ferric oxide (C2, #5), pH: 7 by a Pourbaix diagram (r²SCAN, with tabulated energies of ions and oxides) → Pourbaix decomposition energy at pH 7 and 1.23 V 0.00 eV per atom, fraction of atoms, not counting oxygen and hydrogen, that pass into solution or the gas phase at pH 7 and a potential of 1.23 V 0.0 %, Pilling–Bedworth ratio for the O-containing solids formed at pH 7 and 1.23 V 0.0